Calculated properties

Crystal & Symmetry & Case & Theory & Remark & Calculated E_gap [eV] & expt. \\
\hline
InGa3Al2As2Sb4 & P1 & P1 order with 43% unlike pairs & PBE0 & - & 1.50 & - \\
hexagonal GeSSe & #186 & - & SCAN+rVV10 & doubtful: the gap is so narrow that the bands may be crossed or inverted & 0.07 & - \\
tetragonal BaCdAsF & #129 & +1.5% uniaxial strain along [001] & MN15-L & - & 1.36 & - \\
rhombohedral Pt₂NiTi₃ & #160 & - & PBEsol & - & 0.00 & - \\
cubic TaZn₇ & #225 & +3% uniaxial strain along [111], other dimensions held & HSE06 & - & 0.00 & - \\
monoclinic Hf₂TiSe₆ & #12 & +0.5% uniaxial strain along [010] & HSE06+D3 & - & 0.67 & - \\
orthorhombic LaCu₂BiO₂Se₂ & #35 & - & WC & - & 0.83 & - \\
rhombohedral Zn₂SnSiO₆ & #146 & - & HSE06 & - & 4.08 & - \\
orthorhombic BaSrGe₄O₆ & #38 & - & HSE06 & - & 2.01 & - \\
orthorhombic CoNi₃ & #59 & - & PBEsol & - & 0.00 & - \\
orthorhombic MoW₂Al₆ & #21 & - & HSE06 & - & 0.00 & - \\
monoclinic AgZn₂GaO₄ & #5 & - & PBEsol & doubtful: it relaxed to a cell whose proportions differ from the given one's by over 8% & 0.00 & - \\
NaBiS2 & Cm & - & r2SCANh & - & 1.86 & NaBiS2 (alloy, Fm-3m): band gap 1.4 eV (nanostructure, optical absorption) \\
rhombohedral Pb₂SnHg₂Te₅ & #160 & - & AM05 & - & 0.00 & - \\
monoclinic C₆F₄I₂ & #14 & +2% biaxial strain in the (001) plane & r2SCAN+rVV10+SOC & - & 3.13 & - \\
Nb6FeBi2 & P-62m & -1.5% biaxial strain in the (11-20) plane & HSEsol+SOC & - & 0.00 & - \\
tetragonal GaAlPSb & #115 & - & PBEsol & - & 0.31 & - \\
tetragonal InGa₂ & #139 & - & HSE12s & - & 0.00 & - \\
orthorhombic LiAlZr₂O₆ & #25 & - & PBEsol & - & 2.18 & - \\
hexagonal Au₂Mg & #194 & on the lattice of Au2Al & sX-LDA & - & 0.00 & - \\
orthorhombic Sc₂Te₃ & #70 & +3.6% shear strain between [100] and [001] & HSE06 & - & 0.66 & - \\
Mg2SnS4 & P-3m1 & - & DD-RSH-CAM & - & 3.28 & Mg2SnS4 (orthorhombic, Pnma): band gap 2.05 eV (approximate) \\
orthorhombic GeAsSe & #52 & +1.5% biaxial strain in the (001) plane & r2SCAN+D3(BJ) & - & 1.67 & - \\
cubic Xe & #229 & - & HSEsol & - & 7.32 & Xe (solid): band gap 9.28 eV (ionization to conduction band bottom) \\
trigonal PbIr₂S₆ & #162 & - & r2SCAN & - & 0.00 & - \\
rhombohedral Zr₅Al₂B₃ & #166 & - & MS1 & - & 0.00 & - \\
HfRhIn5 & P4/mmm & at 1 GPa & PBEsol & - & 0.00 & - \\
BiAs2Te3 & P-3m1 & +2.4% shear strain between [1-100] and [0001] & HSE06+D3(BJ) & - & 0.16 & - \\
B2 IrAl & #221 & -0.75% uniaxial strain along [001] & r2SCAN & - & 0.00 & - \\
orthorhombic ordered Cd₀.₅Mg₀.₅O & #36 & - & TPSSh & - & 1.46 & - \\
monoclinic CoAgCu₆ & #10 & - & HSE06 & - & 0.00 & - \\
HfAu5 & Cmmm & - & HSEsol & - & 0.00 & - \\